Ba1 S4 Sr1 Zr1 [P21/m] was studied in DFT-PBEsol, where its harmonic mean of the directional hole effective masses equals 1.264 m_e. Within DFT-r2SCAN, Cd1 Mg2 Se5 Zn2 [I-4m2] is found to have a harmonic mean of the directional hole effective masses of 0.412 m_e. Within mBJ, La1 Lu1 O3 [P3m1] (ε_biax = -0.8% in the (11-20) plane) is found to have a harmonic mean of the directional hole effective masses of 1.647 m_e. Within DFT-r2SCAN, Cd4 S1 Se3 Te1 Zn1 [C2] (C2 ordering, 50% unlike pairs) (remark: doubtful) is found to have a harmonic mean of the directional hole effective masses of 0.281 m_e. B2 Ge1 Mg1 N4 [I-42m] was studied in SG4, where its harmonic mean of the directional hole effective masses equals 0.674 m_e, its G_Hill equals 143.9 GPa, its modulus of elasticity (Hill average) equals 362.2 GPa, its single-crystal elastic constant C11 equals 357.7 GPa and its single-crystal elastic constant C12 equals 191.7 GPa. orthorhombic-I HfO2 [Pbca] was studied in DFT-r2SCAN, where its harmonic mean of the directional hole effective masses equals 2.129 m_e. K2 Sb2 Se3 Te1 [P1] was studied in HLE17 (remark: doubtful), where its harmonic mean of the directional hole effective masses equals 1.953 m_e. Within DFT (LDA), Ga2 O7 Si2 [C2/m] (uniaxially strained by -3.6% along [001], zero transverse strain) is found to have a harmonic mean of the directional hole effective masses of 1.462 m_e. Bi2 Cd1 S4 [R-3m] was studied in r2SCAN+rVV10, where its harmonic mean of the directional hole effective masses equals 1.411 m_e. Cl5 S1 Tl2 V1 [I4mm] was studied in DFT-r2SCAN, where its harmonic mean of the directional hole effective masses equals 0.742 m_e. F2 O6 Sc1 Se2 Y1 [Pm] (+1.6% biaxial strain in (010), no Poisson relaxation) was studied in DFT-r2SCAN (remark: doubtful), where its harmonic mean of the directional hole effective masses equals 2.274 m_e. Within rVV10, C8H4N2 [P21/c] is found to have a harmonic mean of the directional hole effective masses of 1.876 m_e. Within DFT-PBEsol, spinel CdAl2O4 (4 GPa) (remark: doubtful) is found to have a harmonic mean of the directional hole effective masses of 0.721 m_e. ZrMnIrGe [F-43m] was studied in LDA (VWN) (remark: doubtful: the gap is so narrow that the bands may be inverted), where its harmonic mean of the directional hole effective masses equals 0.213 m_e. Be1 Ge2 Hg1 P4 [Aem2] was studied in DFT-r2SCAN, where its harmonic mean of the directional hole effective masses equals 0.214 m_e and its E − E(I-4 ordering) equals 27.87 meV atom⁻¹. Within vdW-DF2, Mn1 Rb1 Sb1 [P4/nmm] is found to have a harmonic mean of the directional hole effective masses of 0.790 m_e, a max. atomic spin moment m_s of 3.625 Bohr magnetons, a MCA energy (positive for easy-axis anisotropy) of 0.175 meV atom⁻¹, a MAE density (easy axis if positive) of 0.941 MJ/m³ and a m_L (most magnetic element) of 0.057 Bohr magnetons. Experimentally, it has an ordered moment of 4.22 μB (for Mn, at 9.9 K, by neutron diffraction). CsK2Ag3C6 [C2/m] was studied in mBJ (remark: doubtful), where its harmonic mean of the directional hole effective masses equals 2.063 m_e. Within DFT-HSE06, N4 Sn1 Y2 Zn1 [Pm] (remark: doubtful) is found to have a harmonic mean of the directional hole effective masses of 1.287 m_e. Within optB88-vdW, As1 Lu1 O3 [R3m] (remark: doubtful) is found to have a harmonic mean of the directional hole effective masses of 2.667 m_e. Within r2SCAN+D3(BJ), C6H3Cl3 [C2/c] (2 GPa) is found to have a harmonic mean of the directional hole effective masses of 1.515 m_e. Br4 O1 W1 [I4] (ε_biax = -1.5% in the (001) plane) was studied in rev-vdW-DF2, where its harmonic mean of the directional hole effective masses equals 0.643 m_e, its energy difference ΔE with respect to the unstrained lattice equals 1.382 meV atom⁻¹ and its average in-plane stress (tensile positive) equals -0.469 GPa. Ag1 Cl6 K2 Rh1 [Fm-3m] was studied in SCAN, where its harmonic mean of the directional hole effective masses equals 2.572 m_e. Ag1 Te2 Y1 [I-42d] was studied in DFT-PBEsol (remark: doubtful), where its harmonic mean of the directional hole effective masses equals 1.233 m_e. Within HISS, C10H8As3O6Ta [C2] (remark: doubtful) is found to have a harmonic mean of the directional hole effective masses of 2.171 m_e. Within DFT-r2SCAN, Cd6SSe2Te3 [Pmm2] is found to have a harmonic mean of the directional hole effective masses of 0.228 m_e, a G_Hill of 14.69 GPa, a modulus of elasticity (Hill average) of 39.86 GPa, an isotropic Poisson ratio (VRH) of 0.357 and a longitudinal wave velocity of the polycrystalline aggregate of 3.460 km s⁻¹. Within DFT-r2SCAN, F6 In1 Li2 Na1 [R3] (remark: doubtful) is found to have a harmonic mean of the directional hole effective masses of 6.106 m_e. Ga2S2Te [I41md] (-0.5% uniaxial strain along [100]) was studied in DFT-PBEsol (remark: doubtful), where its harmonic mean of the directional hole effective masses equals 0.486 m_e. Within LAK, beta-quartz-type AlPO4 (remark: doubtful) is found to have a harmonic mean of the directional hole effective masses of 2.787 m_e. Within r2SCAN+D3(BJ), C13H10P4O5 [C2] (remark: doubtful) is found to have a harmonic mean of the directional hole effective masses of 2.674 m_e. B2 MgO (4 GPa) was studied in DFT-PBEsol, where its harmonic mean of the directional hole effective masses equals 1.125 m_e. At2 Cd1 [I-42d] was studied in DFT-r2SCAN, where its harmonic mean of the directional hole effective masses equals 0.547 m_e, its G_Hill equals 4.44 GPa, its modulus of elasticity (Hill average) equals 11.26 GPa, its single-crystal elastic constant C11 equals 11.31 GPa and its single-crystal elastic constant C12 equals 4.16 GPa. Within DFT-r2SCAN, Br2 Cl2 Rb1 Y1 [R3m] is found to have a harmonic mean of the directional hole effective masses of 1.331 m_e.